| Compound | Space group | System | observed | Functional | Remark | Result |
|---|---|---|---|---|---|---|
| Al3In4Sb3As4 | R3m, #160 | - | - | r2SCAN | - | formation energy per atom -0.3 eV/atom |
| InAg | I41/amd, #141 | - | - | PBEsol | - | phonon-limited basal-plane resistivity at 300 K 9.763 μΩ cm; phonon-limited resistivity along the c axis at 300 K 10.65 μΩ cm; electron-phonon coupling strength λ 0.601; electronic mean free path ℓ at 300 K 8.913 nm |
| KBaAs | P63/mmc | - | - | evGW@r²SCAN | - | calculated lowest direct band-gap energy E_dir 1.576 eV |
| PtY3Mg3Si2 | P-62m, #189 | - | - | GAM | - | formation energy per atom -0.5 eV/atom |
| ordered Mg0.4Zn0.6Te | I-4m2, #119 | +1.5% uniaxial strain along [110], other dimensions held | - | PBEsol | - | lowest q = 0 optical phonon frequency ν_opt (minus sign if imaginary) 32.17 cm^-1; average ε∞ 7.539; orientationally averaged refractive index in the long-wavelength limit 2.746 |
| cubic perovskite SnBaO3 | - | - | Poisson's ratio 0.221 (polycrystal, 95% dense, ultrasonic pulse-echo), longitudinal speed of sound 6150 m/s (cubic, single crystal, 298 K), transverse speed of sound 3.333 km/s (cubic perovskite), Debye temperature 497 K (cubic, single crystal, calorimetric) | PBEsol | - | Poisson's ratio (Hill) 0.237; longitudinal sound speed in the polycrystalline material 6.232 km s⁻¹; speed of sound (shear waves, polycrystal) 3.659 km s⁻¹; Debye temperature (elastic) 500.6 K |
| stannite-type ZnAg2GeS4 | - | - | band gap 2.5 eV (tetragonal) | mBJ | - | calculated band gap Eg 1.7 eV |
| ordered Cd0.5Zn0.5Se | P-4m2, #115 | +2% biaxial strain in the (001) plane, other dimensions held | - | r2SCAN | - | energy difference ΔE with respect to the unstrained lattice 6.765 meV per atom; direction-averaged in-plane stress σip (positive for tension) 2.271 GPa |
| AlGa5N6 | Cmmm, #65 | +1% biaxial strain in the (001) plane | - | PBEsol | - | calculated lowest direct band-gap energy E_dir 1.135 eV |
| Cd4MgSeS4 | I-4, #82 | - | - | HSE06 | - | average volume per atom 26 A^3/atom |
| BaAsPN4 | Cc | - | - | PBEsol | - | average volume per atom 14 A^3/atom |
| MgZn2S2Te | Imm2 | - | - | PBEsol | - | speed of sound (shear waves, polycrystal) 2.319 km s⁻¹; Debye temperature (elastic) 271.7 K |
| Pt | - | +3% uniaxial strain along [001] | unstrained Pt (Fm-3m): resistivity 10.6 μΩ cm (wire), resistivity 9.8 μΩ cm (annealed), electron–phonon coupling constant 0.6 (empirical, from tunnelling, Tc and specific heat) | PBEsol | - | phonon-limited basal-plane resistivity at 300 K 8.263 μΩ cm; phonon-limited resistivity along the c axis at 300 K 7.966 μΩ cm; electron-phonon coupling strength λ 0.554; electronic mean free path ℓ at 300 K 5.692 nm |
| Au4V | I4/m, #87 | - | saturation moment per atom 0.184 μB (Ni4Mo type) | PBEsol | not the ground state | magnetic moment per atom 0.3 Bohr magnetons per atom |
| ZnRb2Cl4 | I4/mmm, #139 | - | - | AM05 | - | incompressibility 20 GPa |
| Pt2Zr2S2Te5Se | Cm, #8 | - | - | BEEF-vdW | - | average volume per atom 27 A^3/atom |
| ZrBaN2 | P4/nmm, #129 | - | - | r2SCAN | doubtful | c-axis phonon thermal conductivity κph at T = 300 K 4.157 W/m·K |
| ordered Al0.75In0.25As | P-43m, #215 | - | - | r2SCAN | - | cell length a 5.780 Å; density ρ 4.261 g/cm^3; mean NN distance 2.487 Å; shortest Al–neighbor distance in the first coordination shell 2.470 Å; longest center-to-vertex distance in the Al coordination polyhedron 2.470 Å |
| GaPtV | F-43m, #216 | - | - | PET-OMAD-S (machine-learned potential) | - | lowest q = 0 optical phonon frequency ν_opt (minus sign if imaginary) 212.6 cm^-1; κl,avg (300 K) 21.02 W/m·K; directionally averaged lattice thermal conductivity at 300 K without isotope scattering 21.26 W/m·K |
| Ga2NiRh3 | P-3m1, #164 | +2.25% shear strain between [0001] and [11-20] | - | PBEsol+DMFT | - | largest persistent d-electron local moment in the paramagnet 0.574 μ_B; maximum instantaneous local moment of a d shell 1.190 μ_B; mass enhancement m*/m 1.822 |
| Hg4MgSTe4 | I-4m2, #119 | - | - | N12 | - | incompressibility 39 GPa |
| Cd6SSeTe4 | P3m1, #156 | - | - | r²SCAN+rVV10 | without LO-TO splitting | highest phonon wavenumber at q = 0 (without LO–TO splitting) 198 cm^-1 |
| In2Sr | P4/nmm, #129 | - | - | PBEsol | - | phonon-limited basal-plane resistivity at 300 K 22.35 μΩ cm; phonon-limited resistivity along the c axis at 300 K 200.2 μΩ cm; electron-phonon coupling strength λ 0.323; electronic mean free path ℓ at 300 K 9.339 nm |
| In4NP2As | Amm2, #38 | - | - | PBEsol | - | shear modulus (VRH average) 28.01 GPa; Young's modulus (Voigt–Reuss–Hill average) 74.18 GPa; Poisson's ratio (Hill) 0.324; empirically estimated Vickers hardness 4.230 GPa; longitudinal sound speed in the polycrystalline material 4.447 km s⁻¹; speed of sound (shear waves, polycrystal) 2.269 km s⁻¹ |
| chalcopyrite-type ZnSiP2 | - | +1.5% biaxial strain in the (001) plane, other dimensions held | - | PBEsol | - | energy difference ΔE with respect to the unstrained lattice 4.714 meV per atom; direction-averaged in-plane stress σip (positive for tension) 2.926 GPa |
| ZnGaScO4 | R3m, #160 | -0.75% biaxial strain in the (0001) plane | - | LDA | - | calculated lowest direct band-gap energy E_dir 2.388 eV |
| cadmoselite (CdSe) | - | +2% biaxial strain in the (10-10) plane, other dimensions held | - | HSEsol | - | lowest q = 0 optical phonon frequency ν_opt (minus sign if imaginary) 39.44 cm^-1 |
| InAl4N3As2 | I-4m2 | - | - | PET-OMAD-S (machine-learned potential) | - | formation energy per atom -0.7 eV/atom |
| Al2In3P2As3 | R3m, #160 | - | - | LDA | - | calculated band gap Eg 0.4 eV |
| Mn6Bi3SeS2 | C2/m | - | - | HSEsol | - | calculated band gap Eg 0.0 eV |
| TaScSrBaO6 | Cm, #8 | - | - | MACE-MPA-0+D3(BJ) (machine-learned potential) | - | average volume per atom 14 A^3/atom |
| VAlO4 | C2/m, #12 | - | - | WC | - | calculated band gap Eg 2.4 eV |